Calculated properties

With BLYP, we obtain for wurtzite GeSi (P6₃mc, No. 186) (+2.4% [112̄0] uniaxial strain) a V/N of 23.6 Å³ per atom.

With PBE, we obtain for Ba2Ti2Fe2As4O (I4/mmm) (+3.6% biaxial strain in the (001) plane) (remark: doubtful) an a-axis lattice constant of 4.179 Å, a c-axis lattice parameter of 26.00 Å, a calculated density of 5.835 g/cm3, an average nearest-neighbor distance of 2.549 Å, a minimum first-shell distance around O of 2.090 Å and a longest O–X distance (X = first-shell neighbor) of 2.090 Å. In the lab, unstrained Ba2Ti2Fe2As4O (I4/mmm) shows a = 4.028, c = 27.344 Å (298 K, diffraction).

Calculations on GeSb₂Te₄ (I4̄m2, No. 119) with PBE yield a V/N of 32.2 Å³ per atom.

With Stillinger-Weber (force field), we obtain for cadmium zinc sulfide (CdZn₂S₃) (P3m1, No. 156) ((0001) biaxial strain, ε_∥ = +1.6%, ε_⊥ = 0) an E_strain of 6.618 meV atom⁻¹ and an average in-plane stress (σ_xx + σ_yy)/2 (tensile > 0) of 3.052 GPa.

With optB88-vdW, we obtain for LiLa2TaO6 (P21/c) a calculated E_g (direct) of 4.028 eV.

With LDA, we obtain for GeSi₇ (Pmm2, No. 25) (remark: without LO-TO splitting) a maximum zone-center phonon frequency (no LO-TO splitting) of 512 cm^-1.

With r2SCAN, we obtain for KMgCO3F (P-6m2) a calculated density of 2.724 g/cm3, an average nearest-neighbor distance of 1.674 Å, an a-axis lattice constant of 4.995 Å, a c-axis lattice parameter of 4.017 Å and a ⟨d_NN⟩ (Mg site, 2-fold coordination) of 2.008 Å.

With PET-OMat-S (machine-learned potential), we obtain for platinum cobalt tin sulfide (PtCo₃SnS₂) (R3̄m, No. 166) (-0.8% [0001] uniaxial strain) a V/N of 15.0 Å³ per atom.